DFT results

strontium yttrium oxide SrY2O4 (Fd-3m, no. 227), Ca dopant on an Y site, substitution level 1/8 | HSE | theoretical widest gap near the Fermi level: 4.837 eV | theoretical gap between filled and empty levels: 0.000 eV | net spin moment of the cell: 1 μB | largest spin moment on one atom: 0.159 μB [measured: undoped SrY2O4 (Pnma): band gap 6.1 eV (vacuum-ultraviolet reflectance)]
Mn (P6_3/mmc, no. 194), neutral native Mn interstitial, vs. pure elements, 36 atoms/cell | N12 (remark: doubtful: it includes the strain energy of another functional's geometry) | formation energy: 3.2 eV
Ta3Mo4 intermetallic (R-3m, no. 166) | HSE (remark: doubtful: it includes the strain energy of another functional's geometry) | formation energy: -0.2 eV per atom
LiMn3S4F2 (P-3m1, no. 164), Ge dopant on a Mn site (next to 3 F and 3 S), substitution level 1/9 | LDA (remark: doubtful: it includes the strain energy of another functional's geometry) | substitution energy: -0.1 eV
hafnium niobium silicide HfNb2Si2 (P4/mbm, no. 127), (100) surface, d_slab = 10.2 Å | GGA-PBEsol | density of states within about 0.2 eV of the Fermi level: 0.777 states/eV per atom
Mg2HgS3 (Fdd2), Ga substituting for Hg, 1 in 4 | MACE-MPA-0 (machine-learned potential) | substitution energy: -0.7 eV
Y2HfIr3 intermetallic (P4/mmm, no. 123), Ag dopant on an Ir site (12-fold site), substitution level 1/27 | r²SCAN | substitution energy: 1.2 eV
barium gold gallium germanide Ba2Au4GaGe3 (P-4m2, no. 115), neutral interstitial H atom, simulation box of 30 atoms | r2SCAN+SOC (remark: doubtful: the average over energy may be far from the value at the Fermi level itself, and can even change the other way) | density of states within about 0.4 eV of the Fermi level: 0.419 states/eV per atom
orthorhombic ZnSiN2 (Pna21), Fe substituting for Si, 1 in 8 | HSE | lattice constant a: 5.288 Å | lattice constant b: 6.255 Å | lattice constant c: 5.058 Å | mean distance from the doped site to its 4 nearest neighbours: 1.872 Å | change in volume per atom: 1.546 %
Sc2Zn (I4/mmm), (100) surface, 9.8 Å film | HSE | density of states within about 0.2 eV of the Fermi level: 0.702 states/eV per atom
palladium nickel germanide PdNiGe (P4/nmm, no. 129), Mn dopant on a Ni site, substitution level 1/8 | HSE | density of states within about 0.4 eV of the Fermi level: 0.247 states/eV per atom | spin polarisation near the Fermi level: -29.11 % | net spin moment of the cell: 3.237 μB | largest spin moment on one atom: 3.890 μB
magnesium scandium selenide Mg4ScSe5 (I4/mmm, no. 139) | GGA-PBEsol | density of states within about 0.4 eV of the Fermi level: 0.232 states/eV per atom
lead cadmium tin sulfide Pb3CdSn2S6 (P-1, no. 2), neutral Sn antisite on the Pb site (site 1 of 2), vs. pure elements, 36 atoms/cell | r²SCAN (remark: doubtful: it includes the strain energy of another functional's geometry) | formation energy: 0.5 eV
lithium zinc chloride LiZnCl3 (Cmc2_1, no. 36), free-standing 2D crystal, 1 layer thick | rVV10 | electron affinity: 3.5 eV
InGa6As3Sb4 (Imm2, no. 44), neutral Sb vacancy (site 4 of 4), vs. pure elements, 28 atoms/cell | rev-vdW-DF2 (remark: doubtful: it includes the strain energy of another functional's geometry) | formation energy: 2.1 eV
Sc2Au3Ag intermetallic (P4mm, no. 99), (110) surface, d_slab = 12.4 Å | HSEsol | density of states within about 0.2 eV of the Fermi level: 0.463 states/eV per atom
lanthanum copper cobalt phosphide LaCuCoP2 (I-4m2, no. 119), (100) surface, d_slab = 7.9 Å | BLYP | density of states within about 0.2 eV of the Fermi level: 0.691 states/eV per atom
strontium tin oxide Sr2SnO4 (Cmce, no. 64), vanadium dopant on a Sr site, doped with 8.33% vanadium | DD-PBE0 | theoretical gap between filled and empty levels: 3.139 eV | net spin moment of the cell: 3 μB | largest spin moment on one atom: 2.252 μB
Sr3CaAu2O4Cl2 (Pm, no. 6) | HSE | mean distance from Ca to its 3 nearest neighbours: 2.279 Å | mean distance from Sr to its 3 nearest neighbours: 2.397 Å
Sc3Co2Zn3 intermetallic (P-62m, no. 189), neutral Zn vacancy, simulation box of 24 atoms | HSE | density of states within about 0.4 eV of the Fermi level: 0.535 states/eV per atom
Ti2Ru4PtAl3 intermetallic (R3m, no. 160), (11-20) surface, d_slab = 4.3 Å | r²SCAN | surface energy: 2.5 J/m²
Ti4SiC2S (P-6m2), (11-20) surface, 7.7 Å film | LDA | work function: 3.8 eV
CoAl6Si2 (P-62m) | vdW-DF-C09 (remark: doubtful: it includes the strain energy of another functional's geometry) | formation energy: -0.2 eV per atom
ZnNi2Se4 (I41/amd), In substituting for Zn, 1 in 4 | PET-OMat-S (machine-learned potential) | substitution energy: 0.2 eV